Computed values

Compound  Space group  Case  Theory  Remark  Result  experiment
calcium metagermanate perovskite  #62  -  vdW-DF3-opt2  -  calculated min. direct gap 2.297 eV  -
TiVO4  C2/m  (001) surface, 6.2 Å film  PBEsol+DMFT  -  largest local d moment surviving at long times in the paramagnet 1.014 μ_B; largest instantaneous d-shell moment m_inst 1.650 μ_B  -
V2FeNiSn2  #122  neutral Sn_{V} center, 24-atom host supercell, chemical potentials taken from the elemental phases  r2SCAN meta-GGA  doubtful: it includes the strain energy of another functional's geometry  defect formation energy 1.09 eV  -
Sr3MgIn2  -  (110) surface slab, around 9 angstroms thick, outermost indium swapped out for cadmium  r2SCAN meta-GGA  -  work function Φ 2.91 eV  -
Ta5Mo4  #139  -  PBEsol+DMFT  -  largest local d moment surviving at long times in the paramagnet 0.023 μ_B; largest instantaneous d-shell moment m_inst 1.722 μ_B; mass enhancement factor 1.038  -
Cr8Rh  #139  -  PET-OMat-S (machine-learned potential)  -  B_0 209 GPa  -
Hf5C4N (100)  #12  thickness t = 14.1 Å  GAM  -  average DOS within approximately ±0.2 eV of the Fermi level 0.344 states/eV per atom  -
lithium niobite (LiNbO2)  -  In_{Li} center, on 1 of 8 sublattice sites  r²SCAN0  -  calculated largest E_g near the Fermi energy 2.571 eV; calculated HOMO-LUMO gap 2.571 eV  -
TaVMnOs  #139  -  RPA@r²SCAN  -  mixing energy relative to Ta2MnOs and V2MnOs in the P4/mmm structure 21.99 meV per atom  -
LaYRuCu (110)  #216  thickness t = 7.3 Å  HSE06 hybrid DFT  -  work function Φ 3.15 eV  -
YTaO4  Pmn21  neutral O vacancy (3-fold site), 24-atom cell  HSEsol  -  calculated largest E_g near the Fermi energy 3.994 eV; calculated HOMO-LUMO gap 0.532 eV  YTaO4 (P2/c): optical gap = 5.1 eV (at an unstated temperature, from absorption and luminescence, on a powder)
CdInSbS  #160  Ag_{Cd} center, on 1 of 7 sublattice sites  HSE06 hybrid DFT  -  calculated largest E_g near the Fermi energy 0.281 eV; calculated HOMO-LUMO gap 0.000 eV  -
Nb8Pt  I4/mmm  (110) surface, 13.7 Å film  r2SCAN meta-GGA  -  work function Φ 4.52 eV  -
Hf2MnRh (110)  #123  thickness t = 11.2 Å  DFT (PBEsol)  -  average nearest-neighbor distance ⟨d_NN⟩ 2.688 Å; film thickness t from the outermost nuclear positions 9.059 Å; closest atom–atom distance 2.621 Å  -
CsFeGaF6  #149  -  DFT (PBEsol)  -  average volume per atom 17.8 Å³/atom  -
ScCo6Ge4Si2 (10-11)  #191  thickness t = 7.4 Å  vdW-DF3-opt2  -  average DOS within approximately ±0.2 eV of the Fermi level 0.831 states/eV per atom  -
AuZn2Ga  P4/mmm  -  DFT-LDA  -  calculated energy gap 0.00 eV  -
Ti2CrIr  #123  Ag_{Ir} center, on 1 of 8 sublattice sites  r²SCAN+rVV10  -  spin polarization near E_F -57.62 %; max. atomic spin moment m_s 1.775 μ_B  -
CeLuGa2O6  R32  -  HSE06 hybrid DFT  -  magnetic moment per atom 0.10 μB/atom  -
CsCo3O6 (100)  #12  thickness t = 9.4 Å  HISS  doubtful: the run may have ended in a false, metastable or unconverged electronic or spin state  calculated energy gap 2.08 eV  -
Y2Co3ZnGe4  #21  Lu_{Y} center, on 1 of 6 sublattice sites  AM05  -  average DOS within approximately ±0.4 eV of the Fermi level 0.740 states/eV per atom; spin polarization near E_F -13.63 %; max. atomic spin moment m_s 0.664 μ_B  -
Zn25Fe2Se27  #119  middle dopant pair  GAM  doubtful: it includes the strain energy of another functional's geometry  pair association energy (negative favors association) -0.040 eV  -
Mg2Sn2GeO8 (100)  #12  thickness t = 10.0 Å  DFT-LDA  -  valence band maximum below the vacuum level 6.51 eV  -
Sr3Rh4Zn2  -  (001) surface slab, thickness ≈ 8 Å, indices referred to the ordered cell, Pd substituted for the outermost Rh  MS0  -  work function Φ 2.84 eV  -
Nb2RuTe4  C2/m  -  SevenNet-l3i5 (machine-learned potential)  without LO-TO splitting  highest-frequency Γ mode without LO–TO splitting 201 1/cm  -
Sr4CdInSi2  #25  -  r2SCAN meta-GGA  -  average volume per atom 32.0 Å³/atom  -
Al6P5Sb  #5  -  HSE06 hybrid DFT  doubtful  hole effective mass m_h* harmonically averaged over directions 0.338 m_0  -
Pb5SSe2Te2  #12  -  HSE06 hybrid DFT  -  calculated largest E_g near the Fermi energy 0.869 eV; calculated HOMO-LUMO gap 0.869 eV  -
KPrO2  #166  -  DFT (PBEsol)  -  average volume per atom 17.0 Å³/atom  volume = 17.83 Å³/atom (diffraction)
K2AuCoO4  Amm2  -  PBEsol+U  -  max. atomic spin moment m_s 2.893 μ_B  -
AgTlO2  R-3m  (11-20) surface, 12.0 Å film  MS-PBEl  doubtful  work function Φ 5.03 eV  -
Y2RhZn6 (11-20)  #164  thickness t = 8.4 Å  DFT (PBEsol)  -  average DOS within approximately ±0.2 eV of the Fermi level 0.627 states/eV per atom  -